DFT results

* Al2CrMnRh4 in No. 123: HSE06 hybrid DFT magnetic moment 0.9 μB per atom
* Pd5SiV in No. 123, on the lattice of TiPd5Si: r2SCAN+D3(BJ)-ATM magnetic moment 0.2 μB per atom
* Al2CoRu2 in No. 139: AM05 magnetic moment 0.5 μB per atom
* Al2CrNiRh4 in No. 123: GGA-PBEsol magnetic moment 0.4 μB per atom
* Co2Ta in No. 227: GGA-PBEsol magnetic moment 0.2 μB per atom
* CoGeMn2 in No. 123, +3% biaxial strain in the (001) plane, other dimensions held: GGA-PBEsol magnetic moment 1.4 μB per atom; vs experiment: unstrained CoGeMn2 (F-43m): saturation moment per atom 0.7475 μB (polycrystal, 5 K, SQUID)
* Ni2Np in No. 166, +1.5% uniaxial strain along [0001], other dimensions held: GGA-PBEsol magnetic moment 0.0 μB per atom; vs experiment: unstrained Ni2Np (Fd-3m): saturation moment per atom 0.4 μB
* BaF6Mn2 in No. 162: DSH magnetic moment 1.1 μB per atom